Simulation summary

r2SCAN+U gives CsKVF7 [P21/m] a calculated smallest direct gap of 0.77 eV.

hybrid DFT (HSE06) predicts that CsLi2Sb [Fm-3m] has a calculated smallest direct gap of 1.75 eV.

hybrid DFT (HSE06) gives LiGaTe2 [P-42c] a calculated smallest direct gap of 1.69 eV. In the lab, LiGaTe2 (I-42d) shows a band gap of 2.41 eV.

r2SCAN+rVV10 gives Rb5KS3 [Pnma] a calculated smallest direct gap of 2.70 eV.

r2SCAN+U predicts that LiMnFeF6 [P21] has a calculated smallest direct gap of 2.17 eV.

hybrid DFT (HSE06) gives La2CuSbS5 [Ima2] a calculated smallest direct gap of 2.22 eV. As measured, it has a band gap of 2.06 eV.

hybrid DFT (HSE06) predicts that Fr5Pb2F9 [R32] has a calculated smallest direct gap of 4.44 eV.

hybrid DFT (HSE06) predicts that CsRb2BiF6 [R3] has a calculated smallest direct gap of 6.23 eV.

DFT (PBE) gives K4TiSe4 [I-4] a calculated smallest direct gap of 1.98 eV.

hybrid DFT (HSE06) predicts that K5As2O4(N3)3 [P1] has a calculated smallest direct gap of 5.14 eV.

DFT (r2SCAN) predicts that Co(OH)F [Pmn21] has a calculated smallest direct gap of 1.58 eV.

DFT (PBE) predicts that SnS2O7 [P21] has a calculated smallest direct gap of 4.54 eV.

hybrid DFT (HSE06) predicts that Tl2AuInSe4 [I4/mcm] has a calculated smallest direct gap of 0.97 eV.

hybrid DFT (HSE06) predicts that Cs2ThSe3 [C2/m] has a calculated smallest direct gap of 3.48 eV and a calculated E_g^SOC of 3.23 eV.

HSEsol predicts that TlGaSe2 [I-4m2] has a calculated smallest direct gap of 1.70 eV and a density of 7.08 g/cm³. In experiments on TlGaSe2 (C2/c), the density is 6.4 g/cm³.

hybrid DFT (HSE06) gives LuHfN2Br [R-3m] a calculated smallest direct gap of 2.74 eV.

hybrid DFT (HSE06) gives RbTlAlF5 [Pmmm] a calculated smallest direct gap of 6.39 eV.

DFT (r2SCAN) gives IrO(OH) [Pmn21] a calculated smallest direct gap of 2.08 eV.

hybrid DFT (HSE06) gives LuCuTe2 [P3m1] a calculated smallest direct gap of 2.16 eV.

hybrid DFT (HSE06) predicts that Lu2HfN3Br [R-3m] has a calculated smallest direct gap of 3.24 eV.

hybrid DFT (HSE06) predicts that Lu(OH)Br2 [P-1] has a calculated smallest direct gap of 5.89 eV.

hybrid DFT (HSE06) gives Ca2ZrTe4 [Cmmm] a calculated smallest direct gap of 0.92 eV.

hybrid DFT (HSE06) gives CsAlAs2S5 [C2221] a calculated smallest direct gap of 3.39 eV.

hybrid DFT (HSE06) predicts that ZnInAlSe4 [I-4] has a calculated smallest direct gap of 2.32 eV and a density of 4.79 g/cm³.